Calculated properties

MoRu₁₁ (Pmm2, No. 25) / SevenNet-0 (machine-learned potential) / mean atomic volume: 14.2 Å3/atom
Ag₂GaSn (Fm3̄m, No. 225), under 12 GPa pressure / PET-MAD-S 1.6 (machine-learned potential) / mean atomic volume: 17.3 Å3/atom
ordered CdS₀.₅Se₀.₅ (P3m1, No. 156) / PBEsol+D3(BJ) / mean atomic volume: 25.7 Å3/atom
GeSi2O6 (C2) / PBEsol / mean atomic volume: 13.0 Å3/atom
EuO₆Ta₂ (P4/mmm, No. 123) / PET-OMat-S (machine-learned potential) / mean atomic volume: 14.0 Å3/atom [experiment: EuO6Ta2 (Pmmm): volume 13.02 Å³/atom (diffraction)]
As₂PbSi (R3m, No. 160) / MACE-MPA-0+D3(BJ) (machine-learned potential) / mean atomic volume: 27.2 Å3/atom
MoTaTiW (Pmmn, No. 59) / EAM (force field) / mean atomic volume: 16.7 Å3/atom
B₂CSiZn (Pmn2₁, No. 31), under 3 GPa pressure / PBEsol / mean atomic volume: 11.7 Å3/atom
As₄Cd₂NbSb (Pmm2, No. 25) / r²SCAN / mean atomic volume: 28.3 Å3/atom
rock-salt GaAs (Fm-3m) / PBEsol / mean atomic volume: 18.8 Å3/atom [experiment: GaAs (F-43m): volume 22.59 Å³/atom (diffraction)]
InN₃ScY (I4mm, No. 107), (100)-plane biaxial strain: -2% / MACE-MPA-0 (machine-learned potential) / mean atomic volume: 12.9 Å3/atom
L12 Ag₃Mg / optB88-vdW / mean atomic volume: 17.7 Å3/atom [experiment: volume 17.34 Å³/atom (diffraction)]